Computed values

Compound, Symmetry, System, Theory, Remark, net magnetization [μ_B/atom], experiment
Lu2HfIr3Co3In3, No. 44, -, r²SCAN, not the ground state, 0.17, -
Fe3GaAl2, No. 123, "biaxial ε∥ = -2.4%, (001) plane", HSE06, -, 1.26, -
Sb2CrO2S3, I4/mmm, -, r²SCAN, -, 0.34, -
rhombohedral LaFeO3, R-3c, -, AM05, -, 0.74, "LaFeO3 (orthorhombic perovskite, Pnma): saturation moment per atom = 0.0088 μB (single crystal, in a saturating field, weak ferromagnetic moment of canted antiferromagnet)"
CuAl2-type FeSn2, -, -, PBEsol+SOC, not the ground state, 0.54, -
Sc3CoNi2, P4/mmm, -, BEEF-vdW, -, 0.06, -
Zr2CrMn2Fe, No. 12, -, r²SCAN, doubtful, 0.66, -
Mn2CoZn, No. 99, "biaxially strained by +1.5% in the (100) plane, cell otherwise fixed", PBEsol, -, 1.36, -
MnAu4, I4/m, -, WC, -, 0.83, "saturation moment per atom = 0.83 μB (Ni4Mo type, extrapolated to 0 K)"
FeRh2In, No. 123, under 12 GPa, vdW-DF2, -, 1.05, -
Ba2Mn4Pb3Ge, No. 38, -, r²SCAN, not the ground state, 1.62, -
NaMgCuF6, No. 149, -, HSE06, -, 0.22, -
TiCo3Al2, No. 123, -, PBEsol+SOC, -, 0.12, -
AlB2-type MnB2, -, "+1.5% strain along [1-100], no Poisson relaxation", PBEsol, -, 0.00, "unstrained MnB2 (AlB2 type, P6/mmm): saturation moment per atom = 0.0833 μB (bulk magnetic measurements)"
L21 FeCo2Ga, -, uniaxial strain ε = -0.75% along [111], LDA, -, 1.23, unstrained FeCo2Ga (Fm-3m): saturation moment per atom = 1.292 μB
Ba2CuAuO4, No. 123, "biaxial ε∥ = -1%, (100) plane", LDA, -, 0.00, -